Calculated properties

According to DFT-PBEsol, LiAgPb2Br6 (space group R3, no. 146) (cell parameters taken from LiAgPb2Cl6) (remark: without LO-TO splitting) has a maximum zone-center phonon frequency (no LO-TO splitting) of 328 cm⁻¹.

According to WC, ZnNi2Cu3 (space group P6/mmm, no. 191) (remark: doubtful: it includes the strain energy of another functional's geometry) has a ΔHf of 0.1 eV per atom.

According to PET-OMAD-S (machine-learned potential), BeCdSi2As4 (space group I-4) has a ΔHf of -0.1 eV per atom.

According to LAK, ordered Al0.25In0.5Ga0.25Te0.5Se0.25S0.25 (space group Cm, no. 8) (remark: doubtful: it includes the strain energy of another functional's geometry) has a formation energy referenced to the Cm phases of In3GaTe2SeS and Al3GaTe2SeS of 9.690 meV per atom.

According to DFT-HSE06, Sr2AgCd (space group Amm2, no. 38) (cell parameters taken from Sr2AgZn) has an electronic density of states near the Fermi level (within about 0.2 eV) of 0.612 states/eV per atom and an average vF of 4.981 10⁵ m/s.

At the DFT-r2SCAN level, CaPtCuGe2 (space group I-4m2, no. 119) shows a volume per atom of 18 Å^3/atom.

At the r2SCAN+D3(BJ) level, Zr3S3SeTe2 (space group Cm, no. 8) shows a volume per atom of 26 Å^3/atom.

At the PBE0 level, CaGaGeH (space group P3m1, no. 156) (cell parameters taken from CaAlGeH) shows a theoretical band gap Eg of 1.6 eV.

At the optB88-vdW level, InSbSeTe2 (space group C2/m) (+1% uniaxial strain along [010]) shows a strain energy Es of 0.495 meV per atom and a uniaxial stress (+ tensile, − compressive) of 0.493 GPa.

At the SevenNet-l3i5 (machine-learned potential) level, SrMgGa2 (space group R3m, no. 160) shows a ΔHf of -0.3 eV per atom.

According to PET-OMAD-S (machine-learned potential), ordered MoSi0.5Ge0.5 (space group P2/m, no. 10) has a lowest Γ-point phonon frequency excluding acoustic modes (imaginary reported as negative) of -148.8 cm⁻¹.

According to DFT-PBEsol, Cs3Ga3SbAs2H3 (space group R3, no. 146) has a bulk modulus of 31 GPa.

At the rMS-RPBEl level, ZrNbN2 (space group P4/mmm) (+3.38% shear strain between [110] and [001]) shows an electronic density of states near the Fermi level (within about 0.2 eV) of 0.445 states/eV per atom, an average vF of 8.297 10⁵ m/s, a strain energy Es of 4.038 meV per atom and a shearing stress of 3.523 GPa.

According to WC, NbTiCN (space group R3m) (at 7.5 GPa) has an electronic density of states near the Fermi level (within about 0.2 eV) of 0.340 states/eV per atom and an average vF of 6.397 10⁵ m/s.

At the LDA+SOC level, InY2Ag (space group P4/mmm, no. 123) shows an electronic density of states near the Fermi level (within about 0.2 eV) of 0.829 states/eV per atom and an average vF of 3.094 10⁵ m/s.

At the DFT-r2SCAN level, SnSi3 (space group P-3m1) (on the lattice of GeSi3) shows a lowest Γ-point phonon frequency excluding acoustic modes (imaginary reported as negative) of 39.01 cm⁻¹.

At the mBEEF level, rock-salt strontium monoselenide (space group Fm-3m, no. 225) (-3.6% (001) biaxial strain, out-of-plane dimension fixed) shows a strain energy Es of 34.57 meV per atom and an average in-plane stress (σxx + σyy)/2 (tensile > 0) of -5.184 GPa.

At the DFT-r2SCAN level, Ba3GaO5 (space group I4/mcm) shows a volume per atom of 17 Å^3/atom.

According to rMGGAC, CsSr2O6I (space group R-3) has a theoretical lowest direct band-gap energy E_dir of 3.881 eV.

According to rVV10, In3GaAs2NSb (space group Cm, no. 8) has an electronic density of states near the Fermi level (within about 0.4 eV) of 0.208 states/eV per atom.

According to MS-PBEl, ordered CdSe0.2Te0.8 (space group R3m, no. 160) (cell parameters taken from Hg5SeTe4) has a theoretical band gap Eg of 0.6 eV. Experiment gives unstrained CdSe0.2Te0.8 (alloy, F-43m) a band gap of 1.43 eV (photoluminescence).

According to SCAN+rVV10, ordered In0.25Ga0.75Te0.5Se0.5 (space group R3m, no. 160) has an effective mass of electrons of 0.10 m₀.

According to r2SCAN+rVV10, YNiHgGe2 (space group I-4m2) (+0.75% biaxial strain in the (001) plane) has an electronic density of states near the Fermi level (within about 0.2 eV) of 0.245 states/eV per atom, a strain energy Es of 0.974 meV per atom and an average in-plane stress (σxx + σyy)/2 (tensile > 0) of 1.002 GPa.

According to DFT-r2SCAN, Al2B3N5 (space group I-4m2) (-2% biaxial strain in the (100) plane) has a volume per atom of 7 Å^3/atom.

According to HISS, NiIn2 (space group Fm-3m, no. 225) (remark: doubtful) has an electronic density of states near the Fermi level (within about 0.4 eV) of 0.295 states/eV per atom.

At the r2SCAN-L level, KAgPtF6 (space group P312) shows a volume per atom of 17 Å^3/atom.

At the rVV10 level, Hf2VS3Se3 (space group P3m1) shows a mass per unit volume of 6.058 g/cc, a ⟨dNN⟩ of 2.577 Å, a cell parameter a of 3.638 Å, a lattice parameter c of 17.72 Å and an average distance from the V site to its 6 nearest neighbors of 2.465 Å.

At the HISS level, tin(II) oxide (SnO) (space group Pca2_1, no. 29) shows a theoretical band gap Eg of 2.5 eV. Measurements on SnO (P4/nmm) find a band gap of 0.7 eV (indirect, optical absorption).

According to DFT-r2SCAN, Rb2PdF5 (space group P4/mmm) (at 2.5 GPa) has an electronic density of states near the Fermi level (within about 0.2 eV) of 0.066 states/eV per atom.

According to DFT (LDA), NbZn2Al3 (space group P4/mmm, no. 123) (remark: doubtful: it includes the strain energy of another functional's geometry) has a ΔHf of -0.1 eV per atom.

At the DFT-PBEsol level, Sr4Sb2O (space group I4mm, no. 107) (+2.4% (001) biaxial strain, out-of-plane dimension fixed) shows a lowest Γ-point phonon frequency excluding acoustic modes (imaginary reported as negative) of 61.42 cm⁻¹.

At the DFT-HSE06 level, V6Mo (space group R-3, no. 148) (biaxially strained by -1.5% in the (0001) plane) shows a theoretical band gap Eg of 0.0 eV.